compound; space group; system; experiment; functional; remark; result
caesium dihydrogen phosphate; P21/m; +2.25% shear strain between [001] and [010]; -; DFT-LDA; -; electron effective mass m* 0.46 m_e
MnCo; P-6m2; -; -; DFT (r2SCAN); -; "theoretical density 9.362 g cm⁻³; average nearest-neighbour interatomic distance 2.412 Å; a-axis lattice constant 2.441 Å; c 3.914 Å; mean Co-site bond distance (CN = 12) 2.426 Å"
germanium(II) selenide; -; isolated sheet, +1.5% biaxial strain in its plane; -; DFT (PBEsol); without LO-TO splitting; highest-frequency Γ mode without LO–TO splitting 242 cm^-1
MnZrO3; R3c; -3% biaxial strain in the (0001) plane; -; DFT (r2SCAN); -; calculated direct gap E_g,dir 2.671 eV
TiWAl2Co2; C2221; -; -; DFT (PBE); -; net magnetization 0.04 μB per atom
LiLaV2O7; I-4m2; +2% uniaxial strain along [110]; -; DFT (PBEsol); -; "energy difference ΔE with respect to the unstrained lattice 2.886 meV per atom; applied uniaxial stress (σ > 0 for tension) 3.906 GPa"
Cs2CuF6; Fm-3m; -4.5% biaxial strain in the (001) plane; -; DFT (PBEsol); doubtful; "minimum distance from F to its nearest neighbors 1.803 Å; maximum first-shell bond length around fluorine 1.916 Å; strain component in the direction normal to (001) 6.672 %"
AgAlGe; F-43m; -; -; DFT (PBEsol); -; "density of states within about 0.2 eV of the Fermi energy 0.237 states/eV per atom; average electron speed at the Fermi level 8.430 10⁵ m/s; elastic tensor component C11 82.59 GPa; elastic tensor component C12 76.34 GPa; elastic tensor component C44 -3.18 GPa"
Lu2ZnS4; Fd-3m; -; -; DFT (PBE); -; electron effective mass m* 0.22 m_e
Yb2SO; P4/mmm; +2% biaxial strain in the (001) plane; -; r2SCAN0; -; calculated direct gap E_g,dir 1.385 eV
ordered Ta0.5Nb0.5As0.5P0.5; Pmm2; -; -; DFT (PBE); -; atomic volume 16.8 Å³ per atom
LiInSeTe; I212121; -; -; HSE06@PBE; -; calculated electronic band gap 2.10 eV
Pt2Hg2O7; Fd-3m; +2% uniaxial strain along [001]; -; AM05; -; calculated electronic band gap 0.00 eV
hcp yttrium; P63/mmc; -; volume 33.18 Å³/atom (diffraction); DFT (r2SCAN); -; atomic volume 33.5 Å³ per atom
ordered SnS0.5Se0.5; -; isolated sheet, on the lattice of Ge2SSe; -; DFT (PBE); -; ionization energy 4.14 eV
Sc2Ti2O7; C2/m; +1.5% uniaxial strain along [100]; -; DFT (r2SCAN); -; calculated direct gap E_g,dir 4.343 eV